DFT results

## SrPdZn (P-6m2)
PET-OMat-S (machine-learned potential) results
remark: without LO-TO splitting
ω_max(Γ): 179 cm^-1

## CaAgSi3 (I4mm)
DFT (PBEsol) results
remark: without LO-TO splitting
ω_max(Γ): 382 cm^-1

## CaRuZn2 (P4/mmm)
hybrid DFT (HSE06) results
remark: without LO-TO splitting
ω_max(Γ): 242 cm^-1

## Sr2RuH6 (Fm-3m), (001) in-plane biaxial strain of +2%
DFT (r2SCAN) results
remark: without LO-TO splitting
ω_max(Γ): 1776 cm^-1

## ordered In0.25Ga0.25Al0.5P0.5Sb0.5 (P2)
PET-OMat-S (machine-learned potential) results
remark: without LO-TO splitting
ω_max(Γ): 366 cm^-1

## Ti3Ru (Pm-3n)
DFT (PBEsol) results
remark: without LO-TO splitting
ω_max(Γ): 332 cm^-1

## BeTe (beryllium telluride) (F-43m), under uniaxial strain of -0.75% in the [110] direction
DFT (PBEsol) results
remark: without LO-TO splitting
ω_max(Γ): 478 cm^-1
experiment: BeTe (F-43m): highest zone-centre phonon = 461 cm⁻¹ (film, Raman scattering)

## Pb3CdS2Se2 (R3m), +3.6% shear, axes [11-20] and [1-100]
DFT (PBEsol) results
remark: without LO-TO splitting
ω_max(Γ): 231 cm^-1

## YB2 (I4/mmm)
DFT (LDA) results
remark: without LO-TO splitting
ω_max(Γ): 1094 cm^-1

## TaB (tantalum monoboride) (Cmcm), +3% shear, axes [100] and [010]
DFT (r2SCAN) results
remark: without LO-TO splitting
ω_max(Γ): 604 cm^-1

## SrCdO2 (Pnma)
SevenNet-0 (machine-learned potential) results
remark: without LO-TO splitting
ω_max(Γ): 472 cm^-1

## In3Al3PAs5 (P3m1)
DFT (r2SCAN) results
remark: without LO-TO splitting
ω_max(Γ): 431 cm^-1

## CuCd (Pnma)
SevenNet-0 (machine-learned potential) results
remark: without LO-TO splitting
ω_max(Γ): 187 cm^-1

## MgV3N (Pm-3m)
SevenNet-0 (machine-learned potential) results
remark: without LO-TO splitting
ω_max(Γ): 563 cm^-1

## Cu3Ir4Pb2 (P-3m1)
MACE-MPA-0 (machine-learned potential) results
remark: without LO-TO splitting
ω_max(Γ): 179 cm^-1

## LaYGaZn (F-43m)
DFT (PBEsol) results
remark: without LO-TO splitting
ω_max(Γ): 144 cm^-1